DFT results

## HgCd$_{4}$Te$_{5}$ [R3m, #160]
Stillinger-Weber (force field) results
remark: without LO-TO splitting
highest-frequency Γ mode without LO–TO splitting: 203 cm⁻¹

## Na$_{3}$BrI$_{2}$ [Cm, #8], Cm atomic arrangement with 50% mixed pairs
DFT (PBEsol) results
ΔH$_{f}$: -1.4 eV/atom

## AuCuZn$_{2}$ [Pmmn, #59], -0.8% equibiaxial strain in (001)
DFT-LDA results
density of states within about 0.2 eV of the Fermi energy: 0.293 states/eV per atom

## GaAl2B2As5 [R3m], on the lattice of InAl2B2As5
N12 results
calculated bandgap: 0.2 eV

## InGa$_{2}$TeSe$_{2}$, two-dimensional crystal, in-plane uniaxial ε = +3%, ⊥ shortest lattice translation
DFT-LDA results
average electron effective mass: 0.15 m0

## C$_{8}$H$_{4}$N$_{2}$O$_{2}$ [P2$_{1}$/c, #14]
r2SCAN+rVV10 results
calculated bandgap: 3.4 eV

## Mg2PbZnTe4 [Pm]
TPSSh results
strong-absorption edge at α = 10 × 10⁴ cm⁻¹: 2.478 eV
reflectance at 589 nm: 28.13 %
index of refraction at 589 nm: 3.258
Im(ñ) at 589 nm: 0.024
index of refraction at 193 nm: 1.699
Im(ñ) at 193 nm: 2.160

## stannite Cu2ZnGeSe4 [I-42m], +2% biaxial strain in the (100) plane
DFT (PBEsol) results
atomic volume: 22 Å³/atom
measured: unstrained Cu2ZnGeSe4 (I-42m): volume = 21.73 Å³/atom (diffraction)

## Zn2Cd2S3Se [P4/mmm]
BEEF-vdW results
remark: doubtful: it includes the strain energy of another functional's geometry
ΔH$_{f}$: -0.5 eV/atom

## BaSrNi$_{2}$Sn$_{2}$ [Cm, #8], -0.75% equibiaxial strain in (001)
PET-MAD-S 1.6 (machine-learned potential) results
atomic volume: 26 Å³/atom

## CsTlSe [P4/nmm, #129]
SCAN results
remark: doubtful
average electron effective mass: 0.50 m0

## Sr$_{2}$Zn$_{2}$InGa$_{5}$ [C2, #5]
BLYP results
density of states within about 0.2 eV of the Fermi energy: 0.377 states/eV per atom